First-principles data

## LaOI [P4/nmm, tetragonal]
rev-vdW-DF2 results
calculated bandgap energy: 3.21 eV
expt.: band gap = 4.82 eV (powder, diffuse reflectance)

## TiSnS2Se2 [Imm2, orthorhombic]
PET-OMAD-S (machine-learned potential) results
ΔEf: -0.77 eV per atom

## Hf2TiSi6 [C222, orthorhombic]
HISS results
DOS within ~0.2 eV of EF: 0.290 states/eV per atom

## ZrNbSb [I4/mmm, tetragonal], (100) biaxial strain, ε = +1%
r2SCAN results
DOS within ~0.2 eV of EF: 0.549 states/eV per atom
strain energy Es: 1.816 meV/atom
mean in-plane normal stress in the tension-positive convention: 1.281 GPa

## ScZr2 [I4/mmm, tetragonal]
r2SCAN+SOC results
DOS within ~0.2 eV of EF: 1.565 states/eV per atom

## HfRh4Zn2Al [P4/mmm, tetragonal]
PET-MAD-S 1.6 (machine-learned potential) results
cell volume per atom: 14.3 Å^3/atom

## MgAg2SiS4 [I-42m, tetragonal]
PBEsol results
static k value: 8.5

## CsZn4P3 [P4/mmm, tetragonal]
PBEsol results
remark: without LO-TO splitting
highest Γ-point phonon frequency: 315 cm^-1

## RbScO2 [P6_3/mmc, hexagonal], pressure: 3 GPa
r2SCAN results
static k value: 15.2

## CaZnAgIn [F-43m, cubic], fixed CaAuAgIn cell
PBEsol results
calculated bandgap energy: 0.00 eV

## Mg4SnSe5 [Immm, orthorhombic]
PET-OMAD-S (machine-learned potential) results
bulk modulus B: 58 GPa

## LaNiSi2 [R-3m, rhombohedral]
r2SCAN+rVV10 results
DOS within ~0.2 eV of EF: 0.370 states/eV per atom
Fermi-surface average of vF: 5.577 10⁵ m/s
intraband plasma frequency ωp (isotropic average): 4.292 eV
bare in-plane plasma frequency ωp,ab: 4.518 eV
Drude ħω_p (c-axis component): 3.800 eV
ρ0λ averaged over transport directions: 15.98 10⁻¹⁶ Ω m²